Compound	Symmetry	Theory	Remark	Result	experimental value
AlAs2CuNa2	Pmc21	HSE	-	calculated direct band gap 0.93 eV; ρ_calc 3.62 g/cm3	-
KLi2F3	I4/mmm	HSE	-	calculated direct band gap 9.74 eV	-
Ba2F4I2O2U	I4/mmm	HSE	-	calculated direct band gap 3.10 eV	-
Ba3BiN	Pm-3m	HSE	-	calculated direct band gap 0.51 eV	-
BeC2K2O6	C2	HSE	-	calculated direct band gap 6.72 eV	-
F4LiRh	P2/c	HSE	-	calculated direct band gap 3.95 eV	-
NbNdO6Ti	P21/c	HSE	4f levels left out	calculated direct band gap 4.56 eV	-
BeGeN2	Pmc21	HSE	-	calculated direct band gap 4.81 eV	band gap = 4.9 eV (powder, diffuse reflectance)
AgAlI4	Cmcm	HSE	-	calculated direct band gap 2.98 eV	-
B8 magnesium telluride	-	HSE	-	calculated direct band gap 2.80 eV	MgTe (F-43m): band gap = 3.5 eV (quoted in the Experimental column of Table 1)
aluminium tantalate	C2/m	r2SCAN+rVV10	-	calculated direct band gap 4.98 eV	-
InAlS2	I4/mcm	HSE	-	calculated direct band gap 0.61 eV	-
B2Bi2O8Zr	R-3m	HSE	-	calculated direct band gap 4.38 eV	-
F6LuRb2Tl	Fm-3m	HSE	-	calculated direct band gap 5.74 eV	-
InNdS2	Fd-3m	HSE	4f levels left out	calculated direct band gap 1.83 eV	-
BZO	Imma	r2SCAN+rVV10	-	calculated direct band gap 3.76 eV	BaZrO3 (cubic perovskite, Pm-3m): smallest direct gap = 5.3 eV (Γ-Γ)
cadmium cyanamide	R-3m	HSE	-	calculated direct band gap 3.67 eV	-
sodium orthoniobate	C2/m	HSE	-	calculated direct band gap 5.67 eV	-
CuI3	Cm	HSE	-	calculated direct band gap 1.41 eV	-
H3Li2Na	P-3m1	HSE	-	calculated direct band gap 4.87 eV	-
H4MgO4Zn	P-3m1	HSE	-	calculated direct band gap 5.02 eV	-
GeOCl2	Cmc21	HSE	-	calculated direct band gap 5.98 eV	-
calcium nitride	C2/m	HSE	-	calculated direct band gap 2.48 eV	Ca3N2 (α, anti-bixbyite, Ia-3): band gap = 1.55 eV
lanthanum niobate	P21/c	HSE	-	calculated direct band gap 4.88 eV	LaNbO4 (C2/c): optical gap = 4.35 eV (from a fit that allows for excitons, at an unstated temperature, by diffuse reflectance, on a powder)
AgGeInSe4	I-4	r²SCAN	-	calculated direct band gap 1.36 eV	-
LiNbO2	P63/mmc	HSE	-	calculated direct band gap 2.39 eV	-
barium hexathiohypodiphosphate	P21/c	r2SCAN+rVV10	-	calculated direct band gap 3.55 eV	band gap = 4.3 eV (powder, 295 K, UV-vis diffuse reflectance)
Ba5Hf3O15Sb2	Cmcm	HSE	-	calculated direct band gap 3.36 eV	-
S2Sb2Se	R3m	HSE	-	calculated direct band gap 0.66 eV	S2Sb2Se (alloy, Pnma): band gap = 1.42 eV (film, optical transmission)
KNbO4Sr	P4/nmm	HSE	-	calculated direct band gap 3.13 eV	-
AsRuSe	P21/c	HSE	-	calculated direct band gap 1.60 eV	-
cadmium tin phosphide chalcopyrite	-	DFT-LDA	-	calculated direct band gap 0.35 eV	band gap = 1.16 eV (300 K, reflectance spectra)